1. barium tin oxide (#167): LDA (remark: doubtful) mean atomic volume 13.6 Å³ per atom [observed: BaSnO3 (Pm-3m): volume 13.87 Å³/atom (diffraction)]
2. ordered TiMnAl1.5Ga0.5 (#107): PBEsol mean atomic volume 14.1 Å³ per atom
3. Nb3Ru2Mo4 (P-3m1): MACE-MPA-0 (machine-learned potential) shear modulus (VRH average) 76.48 GPa, E_VRH 209.9 GPa, single-crystal elastic constant C11 375.6 GPa, single-crystal elastic constant C12 214.8 GPa, single-crystal elastic constant C13 234.0 GPa, single-crystal elastic constant C33 354.3 GPa
4. Ti2VPd3Ge3 (Amm2): PBEsol (remark: not the ground state; doubtful) near-Fermi-level density of states (DOS, window half-width ≈ 0.2 eV) 0.675 states/eV per atom, shear modulus (VRH average) 74.61 GPa, E_VRH 195.9 GPa, Poisson's ratio νH in the Hill approximation 0.313, aggregate compressional wave velocity VP 5.699 km s⁻¹, speed of sound (shear waves, polycrystal) 2.974 km s⁻¹